- ZnCoHf in Cmcm: HSE12s+SOC calculated band gap 0.00 eV
- LuHBr2 in P63/mmc: rev-vdW-DF2+U+SOC electron effective mass 0.80 electron masses
- BiLi₃S₄ in I4̄2m: PET-MAD-S 1.6 (machine-learned potential) bulk modulus 30 GPa
- Ru₂W₃Ta₂ in R3̄m: PET-MAD-S 1.6 (machine-learned potential) formation energy -0.10 eV per atom
- Zn₄YMg₂ in I4/mmm: HSE06 calculated band gap 0.00 eV
- ordered In₀.₂₅Al₀.₇₅Sb in R3m: r2SCAN calculated band gap 1.15 eV
- NiTaSi in F4̄3m, biaxial ε_∥ = +2%, (001) plane: r2SCAN+rVV10 density of states within about 0.2 eV of the Fermi level 0.697 states/eV per atom, mean Fermi velocity 3.932 10⁵ m/s, Drude plasma energy (mean over directions) 4.661 eV, Drude plasma energy (in the basal plane) 4.613 eV, Drude plasma energy (along c) 4.756 eV, resistivity times mean free path, ρλ (mean over directions) 9.610 10⁻¹⁶ Ω m²
- Rh₂ZrSc in Fm3̄m: r2SCAN formation energy -0.95 eV per atom
- CuAg₃La₂ in Cm: r2SCAN phonon-limited resistivity at 300 K 48.1 μΩ cm
- BiSrNa in F4̄3m: MS2 volume 38.7 Å³ per atom
- V₄CN in C2/m: PET-OMat-S (machine-learned potential) lowest optical phonon at the zone centre (negative if imaginary) 204.2 cm⁻¹
- BiSb3O8 in C2, +3% biaxial strain in the (001) plane: PET-OMAD-S (machine-learned potential) volume 13.3 Å³ per atom
- SnHgSeTe in P3m1: PBEsol formation energy -0.14 eV per atom
- TiMoAuAl in Pmmm: LDA calculated band gap 0.00 eV
- chlorine in R3̄m: PET-MAD-S 1.6+D3(BJ) (machine-learned potential) volume 27.8 Å³ per atom; vs experiment: Cl (Cmce): volume 28.35 Å³/atom (100 K, diffraction)
- CuIn₂O₄ in P4/ncc: PBEsol (remark: not the ground state) lowest optical phonon at the zone centre (negative if imaginary) 80.21 cm⁻¹